Computed values

RbC$_{8}$ (space group P6/mmm) (+3% biaxial strain in the (0001) plane) was studied in PBE, where its density of states within about 0.2 eV of the Fermi level equals 0.242 states/eV per atom, its energy relative to the unstrained cell equals 44.40 meV/atom and its mean in-plane stress, positive in tension equals 16.69 GPa. CeSi (space group Pnma) (-1% uniaxial strain along [010]) was studied in PBE, where its longest distance from Ce to its first shell of neighbours equals 3.219 Å and its mean transverse strain equals 0.266 %. As measured, TlAgSe2 (P-31m) has a volume of 28.01 Å³/atom (diffraction). TlAgSe$_{2}$ (space group P3m1) was studied in PBEsol, where its volume equals 28.5 Å³ per atom. Within r2SCAN, FePtNi6 (space group P4/mmm) is found to have a magnetic moment of 0.95 μB per atom. Within r2SCAN, TiW$_{2}$HfO$_{8}$ (space group Pmmm) (-1.6% biaxial strain in the (010) plane) is found to have a lattice constant a of 2.911 Å, a lattice constant b of 6.751 Å, a lattice constant c of 6.805 Å, a density of 8.965 g/cm³, a mean distance to the nearest neighbour of 1.987 Å and a shortest distance from O to its first shell of neighbours of 1.969 Å. Mn3CoO4 (space group R-3m) was studied in PBEsol, where its magnetic moment equals 1.99 μB per atom. EuSi$_{3}$ (space group P4/mmm) was studied in r2SCAN, where its volume equals 18.1 Å³ per atom. Within MACE-MPA-0 (machine-learned potential), Zn$_{3}$PbSe$_{2}$Te$_{2}$ (space group Pm) (remark: without LO-TO splitting) is found to have a highest zone-center phonon of 197 cm⁻¹. Within PET-MAD-S 1.6 (machine-learned potential), ZnCdS$_{2}$ (space group P3m1) is found to have an energy relative to the R3m structure of -0.27 meV/atom. Within PBEsol, Sb$_{3}$Al$_{3}$N$_{2}$As$_{4}$ (space group P3m1) is found to have a density of 4.799 g/cm³, a mean distance to the nearest neighbour of 2.329 Å, a lattice constant a of 3.587 Å, a lattice constant c of 24.02 Å and a mean distance from the Sb site to its first shell of neighbours of 2.610 Å. Within PBE, a 2D slab of W$_{2}$SeTe$_{3}$ (+3% uniaxial strain in its plane, at right angles to a shortest lattice vector, other dimensions held) (remark: doubtful) is found to have an ionization energy of 4.69 eV. GaAlP2 (space group P-4m2) (on the lattice of GaAlAs2) was studied in LDA, where its static dielectric constant equals 12.9. NbAg (space group Cmmm) (on the lattice of MoAg) was studied in SCAN, where its computed band gap equals 0.00 eV. Mo$_{3}$WS$_{3}$Se$_{5}$ (space group P3m1) was studied in LDA, where its computed smallest direct gap equals 1.452 eV. Mo$_{5}$W$_{3}$ (space group Cmm2) was studied in EAM (force field), where its volume equals 15.8 Å³ per atom. Within PBE, Ga$_{2}$PdLi (space group Fm-3m) (+2.4% biaxial strain in the (001) plane) is found to have a lowest optical phonon at the zone centre (negative if imaginary) of 127.1 cm⁻¹.